{"formula": "TiS3", "sg": "P21/m", "xc": "DD-RSH-CAM", "calculated largest eigenvalue gap in the neighborhood of the Fermi level [eV]": 1.157, "calculated HOMO-LUMO energy gap ΔE_HL [eV]": 1.157, "measured": "band gap = 1.07 eV (optical absorption)"}
{"formula": "ordered Ga0.25Al0.75P0.25As0.75", "sg": "P3m1, #156", "case": "germanium replacing phosphorus, 1 of 4 replaced", "xc": "GGA-PBEsol", "calculated largest eigenvalue gap in the neighborhood of the Fermi level [eV]": 1.035, "calculated HOMO-LUMO energy gap ΔE_HL [eV]": 0.000}
{"formula": "MgGe2I6", "sg": "P-1, #2", "xc": "HSE06 hybrid DFT", "calculated largest eigenvalue gap in the neighborhood of the Fermi level [eV]": 2.957, "calculated HOMO-LUMO energy gap ΔE_HL [eV]": 2.957}
{"formula": "ordered In0.5Ga0.125Al0.375Sb", "sg": "R3m, #160", "case": "cadmium replacing indium (site 1 of 2), 1 of 8 replaced", "xc": "HSE06 hybrid DFT", "calculated largest eigenvalue gap in the neighborhood of the Fermi level [eV]": 0.489, "calculated HOMO-LUMO energy gap ΔE_HL [eV]": 0.000}
{"formula": "stannite copper cadmium tin sulphide", "case": "erbium replacing tin, 1 of 4 replaced", "xc": "HISS", "calculated largest eigenvalue gap in the neighborhood of the Fermi level [eV]": 1.658, "calculated HOMO-LUMO energy gap ΔE_HL [eV]": 0.000, "measured": "undoped Cu2CdSnS4 (tetragonal, I-42m): band gap = 1.4 eV"}
{"formula": "Zn8S3Te5", "sg": "Pm", "case": "Al substituting for Zn (site 6 of 8), 1 in 16", "xc": "SG4", "calculated largest eigenvalue gap in the neighborhood of the Fermi level [eV]": 0.636, "calculated HOMO-LUMO energy gap ΔE_HL [eV]": 0.000}
{"formula": "ordered In0.125Ga0.875Te0.25Se0.75", "sg": "P3m1, #156", "case": "neutral interstitial indium, 48-atom simulation cell", "xc": "HSE06+D3(BJ)", "calculated largest eigenvalue gap in the neighborhood of the Fermi level [eV]": 0.532, "calculated HOMO-LUMO energy gap ΔE_HL [eV]": 0.000}
{"formula": "CsCu2Cl2I", "sg": "P21/m, #11", "case": "neutral interstitial iodine, 24-atom simulation cell", "xc": "HSE06 hybrid DFT", "calculated largest eigenvalue gap in the neighborhood of the Fermi level [eV]": 1.797, "calculated HOMO-LUMO energy gap ΔE_HL [eV]": 0.749, "net magnetic moment of the simulation cell (spin only) [μ_B]": 1, "largest atomic spin magnetic moment [μ_B]": 0.370}
{"formula": "Cs2SiH6", "sg": "Fm-3m, #225", "xc": "HSE06 hybrid DFT", "calculated largest eigenvalue gap in the neighborhood of the Fermi level [eV]": 3.417, "calculated HOMO-LUMO energy gap ΔE_HL [eV]": 3.417}
{"formula": "MoTe2 (molybdenum(IV) telluride)", "sg": "P-6m2, #187", "case": "tantalum replacing molybdenum (site 2 of 3), 1 of 12 replaced", "xc": "HSE06 hybrid DFT", "calculated largest eigenvalue gap in the neighborhood of the Fermi level [eV]": 0.934, "calculated HOMO-LUMO energy gap ΔE_HL [eV]": 0.000, "measured": "undoped MoTe2 (2H (alpha), P63/mmc): band gap = 0.96 eV (77 K, scanning tunneling spectroscopy)"}
{"formula": "ordered Sn0.5Ge0.5S0.5Se1.5", "sg": "P3m1, #156", "xc": "HSE06+D3(BJ)", "calculated largest eigenvalue gap in the neighborhood of the Fermi level [eV]": 0.582, "calculated HOMO-LUMO energy gap ΔE_HL [eV]": 0.582}
{"formula": "ordered Mg0.2Cd0.4Hg0.4Te", "sg": "Cm, #8", "xc": "PBE0", "calculated largest eigenvalue gap in the neighborhood of the Fermi level [eV]": 1.708, "calculated HOMO-LUMO energy gap ΔE_HL [eV]": 1.708}
{"formula": "Cd2Zn4S3Se3", "sg": "Pmm2, #25", "case": "neutral selenium vacancy (site 2 of 3), 24-atom simulation cell", "xc": "DD-RSH-CAM", "calculated largest eigenvalue gap in the neighborhood of the Fermi level [eV]": 2.252, "calculated HOMO-LUMO energy gap ΔE_HL [eV]": 2.252}
{"formula": "Fr2LiInCl6", "sg": "Fm-3m, #225", "case": "zinc replacing indium, 1 of 4 replaced", "xc": "r²SCAN+D4", "calculated largest eigenvalue gap in the neighborhood of the Fermi level [eV]": 3.477, "calculated HOMO-LUMO energy gap ΔE_HL [eV]": 0.000}
{"formula": "CoC6N6H8O2", "sg": "C2/m", "xc": "HSE06 hybrid DFT", "calculated largest eigenvalue gap in the neighborhood of the Fermi level [eV]": 4.213, "calculated HOMO-LUMO energy gap ΔE_HL [eV]": 4.213, "largest atomic spin magnetic moment [μ_B]": 2.734}
{"formula": "AgCuS (copper silver sulfide)", "sg": "Cmcm, #63", "case": "phosphorus replacing sulfur, 1 of 8 replaced", "xc": "HSE06 hybrid DFT", "calculated largest eigenvalue gap in the neighborhood of the Fermi level [eV]": 0.511, "calculated HOMO-LUMO energy gap ΔE_HL [eV]": 0.000, "measured": "undoped AgCuS (room-temperature orthorhombic (beta), Cmc21): band gap = 1.25 eV (powder, 300 K, diffuse reflectance)"}
{"formula": "ordered Mg0.5Zn0.5Se", "sg": "Cm, #8", "case": "neutral magnesium vacancy (site 2 of 4), 32-atom simulation cell", "xc": "r2SCAN meta-GGA", "calculated largest eigenvalue gap in the neighborhood of the Fermi level [eV]": 1.896, "calculated HOMO-LUMO energy gap ΔE_HL [eV]": 0.000}
{"formula": "YInSe2", "sg": "R3m, #160", "case": "neutral indium on the selenium site (3-fold site), 28-atom simulation cell", "xc": "DD-r²SCANH", "remark": "doubtful: a label or description may not fit the structure that was computed", "calculated largest eigenvalue gap in the neighborhood of the Fermi level [eV]": 0.644}
{"formula": "Hf3ZrO8", "sg": "I-42m", "case": "Nb substituting for Hf (site 2 of 2), 1 in 12", "xc": "HSE06 hybrid DFT", "calculated largest eigenvalue gap in the neighborhood of the Fermi level [eV]": 3.241, "calculated HOMO-LUMO energy gap ΔE_HL [eV]": 1.770, "net magnetic moment of the simulation cell (spin only) [μ_B]": 1}
{"formula": "InAlBP3", "sg": "Pmn21, #31", "xc": "HSE06 hybrid DFT", "calculated largest eigenvalue gap in the neighborhood of the Fermi level [eV]": 1.236, "calculated HOMO-LUMO energy gap ΔE_HL [eV]": 1.236}
{"formula": "Rb2Sb2Al2O7", "sg": "P-3m1", "xc": "HSE06 hybrid DFT", "calculated largest eigenvalue gap in the neighborhood of the Fermi level [eV]": 4.664, "calculated HOMO-LUMO energy gap ΔE_HL [eV]": 4.664}
{"formula": "GeCu2O4", "sg": "C2/c", "xc": "HSE03", "calculated largest eigenvalue gap in the neighborhood of the Fermi level [eV]": 2.917, "calculated HOMO-LUMO energy gap ΔE_HL [eV]": 2.917, "largest atomic spin magnetic moment [μ_B]": 0.760, "measured": "GeCu2O4 (I41/amd): ordered moment = 0.89 μB (for Cu, roughly, at 2 K, by neutron diffraction, on a powder)"}
{"formula": "YPSe", "sg": "Cm, #8", "xc": "HSE06 hybrid DFT", "calculated largest eigenvalue gap in the neighborhood of the Fermi level [eV]": 0.409, "calculated HOMO-LUMO energy gap ΔE_HL [eV]": 0.409}
{"formula": "KLiPdCl6", "sg": "P312, #149", "case": "neutral interstitial chlorine, 27-atom simulation cell", "xc": "HSE06 hybrid DFT", "calculated largest eigenvalue gap in the neighborhood of the Fermi level [eV]": 1.591, "calculated HOMO-LUMO energy gap ΔE_HL [eV]": 0.091, "net magnetic moment of the simulation cell (spin only) [μ_B]": 1, "largest atomic spin magnetic moment [μ_B]": 0.288}
{"formula": "SiO2", "sg": "C2/m", "case": "Fe substituting for Si (site 1 of 3), 1 in 12", "xc": "AM05", "remark": "doubtful", "calculated largest eigenvalue gap in the neighborhood of the Fermi level [eV]": 3.116, "measured": "undoped SiO2 (phase not stated): band gap = 9.0 eV (indirect)"}
{"formula": "Ga2SeS", "sg": "R-3m", "case": "neutral Ga vacancy (next to 1 Ga and 3 Se), 32-atom cell", "xc": "mTASK", "calculated largest eigenvalue gap in the neighborhood of the Fermi level [eV]": 1.352, "calculated HOMO-LUMO energy gap ΔE_HL [eV]": 0.000}
{"formula": "elpasolite-type K2LiFeF6", "sg": "Fm-3m", "xc": "DD-r²SCANH", "calculated largest eigenvalue gap in the neighborhood of the Fermi level [eV]": 9.387, "calculated HOMO-LUMO energy gap ΔE_HL [eV]": 9.387, "largest atomic spin magnetic moment [μ_B]": 4.398}
{"formula": "Sr3Al2MoO9", "sg": "P-3m1, #164", "case": "neutral strontium vacancy (site 2 of 2), 45-atom simulation cell", "xc": "DD-r²SCANH", "calculated largest eigenvalue gap in the neighborhood of the Fermi level [eV]": 2.104, "calculated HOMO-LUMO energy gap ΔE_HL [eV]": 1.294, "net magnetic moment of the simulation cell (spin only) [μ_B]": 2, "largest atomic spin magnetic moment [μ_B]": 0.484}
{"formula": "MgSb4Te7", "sg": "P-3m1, #164", "case": "neutral magnesium vacancy, 48-atom simulation cell", "xc": "r²SCAN+D3(BJ)", "calculated largest eigenvalue gap in the neighborhood of the Fermi level [eV]": 0.315, "calculated HOMO-LUMO energy gap ΔE_HL [eV]": 0.000}
{"formula": "two-layer pseudowollastonite (monocalcium silicate)", "case": "antimony replacing calcium (site 2 of 2), 1 of 6 replaced", "xc": "HSE06 hybrid DFT", "calculated largest eigenvalue gap in the neighborhood of the Fermi level [eV]": 2.682, "calculated HOMO-LUMO energy gap ΔE_HL [eV]": 1.887, "net magnetic moment of the simulation cell (spin only) [μ_B]": 1, "largest atomic spin magnetic moment [μ_B]": 0.169}
{"formula": "ordered BaZr0.5Ti0.5N2", "sg": "P4mm, #99", "xc": "HSE06 hybrid DFT", "calculated largest eigenvalue gap in the neighborhood of the Fermi level [eV]": 1.918, "calculated HOMO-LUMO energy gap ΔE_HL [eV]": 1.918}
{"formula": "ordered Cd0.2Zn0.8Se0.2Te0.8", "sg": "Cm, #8", "case": "antimony replacing cadmium, 1 of 5 replaced", "xc": "B3LYP", "remark": "doubtful", "calculated largest eigenvalue gap in the neighborhood of the Fermi level [eV]": 1.343}